First-principles data

DFT (PBEsol) predicts that Li3Al2GaS6 (Cm) (remark: doubtful) has a harmonic average of the effective mass of holes over crystal directions of 0.609 m0.

DFT (PBEsol) gives a (110) film of AgZnTe2 (about 9 Å thick, with Se for the outermost Te) an average distance from each atom to its closest neighbor of 2.509 Å, a thickness d from the bottommost to the topmost atom of 7.164 Å and a nearest-neighbor distance between a substituted site and the rest of the film of 2.362 Å.

GFN1-xTB (tight binding) gives NbW$_2$MoS$_8$ (Pmm2) an electronic DOS in a window of about ±0.4 eV centered on the Fermi energy of 0.392 states/eV per atom.

r2SCAN+D3(BJ) predicts that neutral interstitial In (In$_{i}$) in Sr$_2$Pd$_3$InSn$_4$ (P-4m2) (30-atom supercell, referenced to the pure elements) has an energy of formation of 0.82 eV.

r2SCAN meta-GGA gives Zn$_4$SeTe$_2$S (Cm) a Voigt–Reuss–Hill shear modulus of 28.08 GPa, a Hill-averaged Young's modulus of 72.61 GPa, a frequency of the highest optical mode at Γ in the computed cell of 284.4 cm⁻¹, an enthalpy of mixing ΔH$_{mix}$ from the Cm end members Zn$_4$SeTe$_3$ and Zn$_4$SeS$_3$ of 33.52 meV atom⁻¹, a Hill-averaged Poisson ratio of 0.293 and a longitudinal sound velocity v$_l$ (polycrystalline) of 4.247 km s⁻¹.

r2SCAN+D3(BJ) predicts that a neutral Ga-on-As antisite (site 1 of 6) in In6GaPAs6 (R3m) (42-atom cell, from the pure elements) (remark: doubtful: it includes the strain energy of another functional's geometry) has an energy of formation of 2.14 eV.

EV93 gives Au substituting for W in WO3 (P-421m) (25% Au) (remark: doubtful: the moment doesn't fit the electron count, so bands are partly filled on this k-mesh) a theoretical gap between the highest occupied and lowest unoccupied levels of 0.000 eV.

HSE12 gives NaO$_2$Cl(100) (C2/c) (11.6 Å thin film) an electron affinity χ of 1.35 eV.

HISS predicts that BiInS$_3$(001) (Pnma) (13.0 Å thin film) has an electron affinity χ of 3.97 eV.

PET-OMAD-S+D3(BJ) (machine-learned potential) gives AgAs$_2$ (P2$_1$/c) a V/N of 20.8 Å3/atom.

r2SCAN meta-GGA predicts that substitutional Co on the Ir site (CoIr) (next to 2 In and 10 Ir) in Ir$_8$In (I4/mmm) (substitution level 1/24) has a substitution energy of -0.14 eV.

r2SCAN meta-GGA predicts that Se substituting for Ga in wurtzite GaP (P63mc) (1 in 24) has a cell length a of 3.857 Å, a c-axis length of 6.365 Å, a ⟨d$_{NN}$⟩ (dopant site, 4-fold coordination) of 2.586 Å and a relative change in mean atomic volume of 1.240 %.

DFT (PBEsol) predicts that substitutional Al on the In site (AlIn) (site 1 of 3) in Ag$_2$In (P-6m2) (substitution level 1/16) (remark: doubtful) has an electronic DOS in a window of about ±0.4 eV centered on the Fermi energy of 0.250 states/eV per atom.

HSEsol predicts that NiCu$_2$Sn$_4$(010) (C2/m) (10.3 Å thin film) has a theoretical band gap E$_g$ of 0.00 eV.

HSE06 hybrid DFT gives the (010) surface of lanthanum orthoniobate (LaNbO$_4$) (Cmc2$_1$) (14.6 Å thin film) a theoretical band gap E$_g$ of 4.48 eV. Experimentally, bulk LaNbO4 (monoclinic fergusonite, C2/c) has a band gap of 4.35 eV (powder, UV-vis diffuse reflectance).

DFT (PBEsol) predicts that CaAuAs(11-20) (P6$_3$mc) (4.4 Å thin film) has an electron affinity χ of 3.64 eV.